Calculated properties

| formula | symmetry | system | theory | remark | result | experimental value |
|---|---|---|---|---|---|---|
| As₂Sb₂SeTe₅ | - | two-dimensional structure | DFT-PBEsol | doubtful | electron affinity (EA) 4.5 eV | - |
| CHfN₂Ti₂ | No. 156 | - | SCAN | - | DOS within ~0.2 eV of EF 0.355 states/eV per atom | - |
| Co₃Mn₃Pt₂ | No. 99 | ε_biax = -1% in the (001) plane | DFT-PBE | not the ground state | spin polarization P close to the Fermi level -32.06 %; highest spin moment of any atom 3.455 μB; direction-averaged in-plane stress σip (positive for tension) -1.952 GPa | - |
| TaNb3Se8 | P3m1 | - | DFT-PBE | doubtful: it includes the strain energy of another functional's geometry | ΔHf -0.8 eV atom⁻¹ | - |
| Sn5Ge3 | P-43m | - | DFT-PBE | - | DOS within ~0.2 eV of EF 0.073 states/eV per atom | - |
| BiSb3Te6 | R3m | +0.75% biaxial strain in the (0001) plane | DFT (LDA) | - | theoretical bandgap 0.0 eV | unstrained BiSb3Te6 (alloy, R-3m): band gap 0.17 eV (FTIR absorption edge) |
| Bi₂CrMnYb | No. 156 | - | DFT-PBE | - | cell volume per atom 27 Å³ per atom | - |
| Ag | - | - | DFT-PBE | - | elastic stiffness constant C44 41.19 GPa | C44 45.5 GPa (single crystal, 298 K) |
| Ca₂HfO₆Zr | No. 99 | - | DFT-PBE | without LO-TO splitting | highest phonon wavenumber at q = 0 (without LO–TO splitting) 808 1/cm | - |
| B1 CTa | - | - | DFT-PBEsol | - | bulk modulus B0 346 GPa | bulk modulus 283 GPa (rock salt, single crystal, from measured single-crystal elastic constants) |
| Se₂Te₂VZr | - | two-dimensional structure, biaxial in-plane strain ε = +1.6% | DFT-HSE06 | doubtful: this k-mesh is coarse for a metal | WF 5.5 eV | - |
| Mo₂S₃Se | No. 156 | - | DFT (LDA) | doubtful: it includes the strain energy of another functional's geometry | ΔHf -1.0 eV atom⁻¹ | - |
| Ag₃Cu₂NiSn₂ | No. 25 | ε_biax = -1.5% in the (010) plane | DFT-PBEsol | - | cell length a 4.402 Å; b 5.751 Å; unit cell dimension c 4.943 Å; crystallographic density Dx 9.909 g cm⁻³; nearest-neighbor distance averaged over all atoms 2.688 Å; shortest Ni–X distance (X in the first shell) 2.628 Å | - |
| GeSi | No. 8 | - | DFT-PBE | - | shortest Si–X distance (X in the first shell) 2.369 Å; maximum distance from Si to its first-shell neighbors 2.433 Å | - |
| O₆Sr₂TaTi | No. 123 | - | DFT-PBE | - | DOS within ~0.2 eV of EF 0.209 states/eV per atom | - |
| Sr2HfTiO6 | Pmm2 | +3% biaxial strain in the (100) plane | DFT-PBEsol | - | E_strain 18.74 meV atom⁻¹; direction-averaged in-plane stress σip (positive for tension) 7.233 GPa | - |
| GeBiSb3S7 | P3m1 | - | DFT (LDA) | - | average electron effective mass 0.20 mₑ | - |
| AsB₂N | No. 156 | - | DFT (LDA) | - | ΔHf 0.0 eV atom⁻¹ | - |
| BP | No. 166 | - | PET-MAD-S 1.6+D3(BJ) (machine-learned potential) | - | G_VRH 156.1 GPa; E_Hill 357.8 GPa; elastic stiffness constant C11 402.4 GPa; elastic stiffness constant C12 68.79 GPa; elastic stiffness constant C13 40.00 GPa; elastic stiffness constant C33 414.3 GPa | BP (F-43m): shear modulus 136 GPa, Young's modulus 324 GPa |
| Hf₂O₆Ti | No. 71 | - | DFT-PBEsol | - | cell volume per atom 10 Å³ per atom | - |
| MoS₅SeW₂ | - | two-dimensional structure, -0.5% uniaxial strain along the shortest lattice vector | DFT-PBE | doubtful | ionization potential (IP) 5.8 eV | - |
| Li5Sb | R32 | -0.8% biaxial strain in the (0001) plane | PET-MAD-S 1.6 (machine-learned potential) | - | cell volume per atom 18 Å³ per atom | - |
| LaO₆Sr₂Ta | No. 148 | - | PBE0 | - | theoretical Eg (direct) 6.206 eV | - |
| Cd₂SeTe | No. 156 | ε_biax = +2.25% in the (0001) plane | SevenNet-l3i5 (machine-learned potential) | - | cell volume per atom 34 Å³ per atom | - |
| cubic BAs | F-43m | +0.5% biaxial strain in the (001) plane | DFT-PBE | - | ⟨ε∞⟩ 9.899 | - |
| CuLiN₂Pb | No. 115 | pressurized to 12 GPa | DFT (LDA) | - | cell volume per atom 11 Å³ per atom | - |
| Ni₂SbTi | No. 194 | lattice parameters set to HfNi₂Sb values | DFT-r2SCAN | - | DOS within ~0.2 eV of EF 0.786 states/eV per atom | - |
| Ni₂SSe | No. 187 | - | DFT-PBE | - | DOS within ~0.2 eV of EF 0.664 states/eV per atom; G_VRH 13.09 GPa; E_Hill 37.95 GPa; elastic stiffness constant C11 163.4 GPa; elastic stiffness constant C12 120.2 GPa; elastic stiffness constant C13 95.96 GPa | - |
| AgAuCl₃Cs | No. 40 | - | DFT-PBE | - | average electron effective mass 0.99 mₑ | - |
| HIV | No. 194 | - | MS2 | - | theoretical bandgap 0.0 eV | - |
| Al₂N₄ScY | No. 12 | - | DFT-PBEsol | - | ΔHf -1.5 eV atom⁻¹ | - |
| GeNi₃PdSi₃ | No. 6 | -2% uniaxial deformation along [010] | DFT-PBE | - | cell volume per atom 13 Å³ per atom | - |